As substituting for In in L12 Pt3In [Pm-3m] (12.5% As) was studied in r²SCAN, where its unit-cell parameter a equals 4.007 Å, its ⟨d⟩ from the doped site to its 12 NNs equals 2.817 Å and its relative change in volume per atom equals -0.546 %.

Within r²SCAN, γ''-iron mononitride is found to have a unit-cell parameter a of 4.208 Å, a mean NN distance of 1.822 Å and an average bond length from Fe to its 4 closest atoms of 1.822 Å. Experimentally, it has a = 4.307 Å (diffraction).

Within r²SCAN, the Si_Ge defect (4-fold site) in tetragonal Ca₂Pd₄SnGe₃ [P-4m2] (1 in 12) is found to have a unit-cell parameter a of 4.295 Å, a c-axis length of 10.57 Å, a ⟨d⟩ from the doped site to its 4 NNs of 2.537 Å and a relative change in volume per atom of -0.414 %.

The Tl_Al defect (site 5 of 5) in orthorhombic La₂AuAl₇ [C222] (1 in 21) was studied in PBEsol, where its unit-cell parameter a equals 6.128 Å, its b-axis lattice constant equals 6.137 Å, its c-axis length equals 11.06 Å, its ⟨d⟩ from the doped site to its 5 NNs equals 2.766 Å and its relative change in volume per atom equals 1.693 %.

RuPdGa2 [P4/mmm] was studied in r²SCAN, where its unit-cell parameter a equals 3.057 Å, its c-axis length equals 5.958 Å, its density equals 10.34 g/cm³, its mean NN distance equals 2.602 Å and its shortest interatomic distance d_min equals 2.577 Å.

The Sc_Ta defect (next to 7 Mo and 1 W) in orthorhombic Ta₆WMo₅ [Immm] (16.7% Sc) was studied in r²SCAN, where its unit-cell parameter a equals 4.557 Å, its b-axis lattice constant equals 6.469 Å, its c-axis length equals 13.73 Å, its ⟨d⟩ from the doped site to its 8 NNs equals 2.835 Å and its relative change in volume per atom equals 1.203 %.

The Fe_Pt defect in 1T-platinum disulfide (1 in 9) was studied in r²SCAN+rVV10, where its unit-cell parameter a equals 3.542 Å, its c-axis length equals 4.961 Å, its ⟨d⟩ from the doped site to its 6 NNs equals 2.307 Å and its relative change in volume per atom equals -3.693 %.

tetragonal CaNb₂Ru₃ [P4/mmm] was studied in r²SCAN, where its unit-cell parameter a equals 3.185 Å and its c-axis length equals 10.18 Å.

Within PBEsol, the Pd_Ni defect (site 4 of 4) in trigonal RuCo₇Ni₄ [P3m1] (25% Pd) is found to have a unit-cell parameter a of 2.528 Å, a c-axis length of 24.08 Å, a ⟨d⟩ from the doped site to its 12 NNs of 2.580 Å and a relative change in volume per atom of 3.827 %.

Within PBEsol, vanadium at the Mn position in cubic MnTe₂ (manganese ditelluride) [Pa-3] (1 in 8) is found to have a unit-cell parameter a of 6.339 Å, a ⟨d⟩ from the doped site to its 6 NNs of 2.690 Å and a relative change in volume per atom of 2.324 %.

The As_C defect in triclinic RbC₂O₂ [P-1] (1 in 12) was studied in r²SCAN, where its unit-cell parameter a equals 4.205 Å and its average nearest-neighbor distance at the doped site equals 1.716 Å.

Within r²SCAN, rhombohedral Ti₅In₂N₃ [R-3m] is found to have a unit-cell parameter a of 3.060 Å and a c-axis length of 49.30 Å.

The Mo_Pt defect in Cu3Au-type PtCu₃ (1 in 8) was studied in r²SCAN, where its unit-cell parameter a equals 3.686 Å, its ⟨d⟩ from the doped site to its 12 NNs equals 2.601 Å and its relative change in volume per atom equals 0.186 %.

Within HSE06, tetragonal AlB₄N₅ [I-4] is found to have a unit-cell parameter a of 5.921 Å and a c-axis length of 3.778 Å.

Within PBEsol, trigonal Nd₂CN₂O₂ [P-3m1] is found to have a unit-cell parameter a of 3.838 Å, a c-axis length of 8.207 Å, a density of 5.718 g/cm³, a mean NN distance of 1.848 Å and a shortest interatomic distance d_min of 1.234 Å. In the lab, Nd2CN2O2 (P-3m1) shows a = 3.884, c = 8.311 Å (powder X-ray diffraction).

triclinic Sb₆S₂Te₇ [P-1] was studied in rVV10, where its unit-cell parameter a equals 4.303 Å, its b-axis lattice constant equals 10.47 Å and its c-axis length equals 11.32 Å.

The I_S defect (site 2 of 3) in trigonal Ga₅Al₃Se₅S₃ [P3m1] (11.1% I) was studied in r²SCAN+D3(BJ), where its unit-cell parameter a equals 3.699 Å, its c-axis length equals 32.05 Å, its ⟨d⟩ from the doped site to its 3 NNs equals 2.797 Å and its relative change in volume per atom equals 1.350 %.

Within r²SCAN, the Hf_Ta defect (12-fold site) in tetragonal Ta₃B₂ [P4/mbm] (1 in 24) is found to have a unit-cell parameter a of 6.192 Å, a c-axis length of 3.292 Å, a ⟨d⟩ from the doped site to its 12 NNs of 2.735 Å and a relative change in volume per atom of 0.505 %.

The Co_Fe defect (4-fold site) in tetragonal Fe₃B₂ [P4/mbm] (1 in 24) was studied in r²SCAN, where its unit-cell parameter a equals 5.513 Å, its c-axis length equals 2.898 Å, its ⟨d⟩ from the doped site to its 4 NNs equals 2.178 Å and its relative change in volume per atom equals -0.366 %.

The In_Pd defect in 1T-palladium ditelluride (1 in 9) was studied in r²SCAN, where its unit-cell parameter a equals 4.101 Å, its c-axis length equals 5.306 Å, its ⟨d⟩ from the doped site to its 6 NNs equals 2.899 Å and its relative change in volume per atom equals 3.187 %.

monoclinic Sr₁₉LaPd₈In₄ [Cm] was studied in r²SCAN, where its unit-cell parameter a equals 15.39 Å, its b-axis lattice constant equals 11.86 Å and its c-axis length equals 11.81 Å.

Within HSE06, orthorhombic K₂PbO₃ (potassium plumbate) [Cmc2₁] is found to have a unit-cell parameter a of 10.68 Å, a b-axis lattice constant of 7.022 Å and a c-axis length of 5.984 Å. When it is measured, a = 10.64, b = 7.09, c = 5.98 Å (on the paper's own axes).

Within r²SCAN, the Co_Pd defect (10-fold site) in hexagonal CaPd₁₂ [P6/mmm] (1 in 36) is found to have a unit-cell parameter a of 5.226 Å, a c-axis length of 9.003 Å, a ⟨d⟩ from the doped site to its 10 NNs of 2.624 Å and a relative change in volume per atom of -0.491 %.

The Se_As defect in hexagonal K₄Na₂AsBi [P-6m2] (1 in 4) was studied in r²SCAN, where its unit-cell parameter a equals 5.553 Å, its c-axis length equals 10.89 Å, its ⟨d⟩ from the doped site to its 11 NNs equals 3.567 Å and its relative change in volume per atom equals 1.409 %.

tetragonal MnHfAs₂O₈ [I-4m2] was studied in HSE06 (remark: not the ground state), where its unit-cell parameter a equals 6.774 Å and its c-axis length equals 6.122 Å.

The Sn_In defect (site 1 of 2) in hexagonal In₂AlAs₃ [P6₃mc] (1 in 16) was studied in r²SCAN, where its unit-cell parameter a equals 4.213 Å, its c-axis length equals 20.84 Å, its ⟨d⟩ from the doped site to its 4 NNs equals 2.642 Å and its relative change in volume per atom equals 0.605 %.

Within r²SCAN, monoclinic MgAgSe₂O₆ [C2/m] is found to have a unit-cell parameter a of 8.336 Å, a b-axis lattice constant of 5.442 Å and a c-axis length of 6.479 Å.

Within r²SCAN, Pb substituting for In (9-fold site) in La5In3O [Fmmm] (1 in 12) is found to have a unit-cell parameter a of 12.19 Å, a b-axis lattice constant of 12.18 Å, a c-axis length of 14.98 Å, a ⟨d⟩ from the doped site to its 9 NNs of 3.404 Å and a relative change in volume per atom of 0.066 %.

tetragonal Mg₂GeSe₄ [I-42m] was studied in HSE06, where its unit-cell parameter a equals 6.159 Å, its c-axis length equals 10.24 Å, its density equals 3.736 g/cm³, its mean NN distance equals 2.421 Å and its shortest interatomic distance d_min equals 2.356 Å.

Within r²SCAN, the Zn_Pt defect in monoclinic RuPt [C2/m] (1 in 18) is found to have a unit-cell parameter a of 4.707 Å, a b-axis lattice constant of 2.719 Å, a c-axis length of 9.132 Å, a ⟨d⟩ from the doped site to its 12 NNs of 2.753 Å and a relative change in volume per atom of -0.355 %.

tetragonal SrPt₂Cd₄ [P4₂/mnm] was studied in r²SCAN (remark: doubtful: the k-mesh, or the interpolation on it, may be too coarse), where its unit-cell parameter a equals 8.326 Å and its c-axis length equals 4.439 Å. Experimentally, it has a = 8.235, c = 4.482 Å (293 K, diffraction).

Within r²SCAN, monoclinic InGa₄NAs₄ [Cm] is found to have a unit-cell parameter a of 12.87 Å, a b-axis lattice constant of 3.915 Å and a c-axis length of 9.615 Å.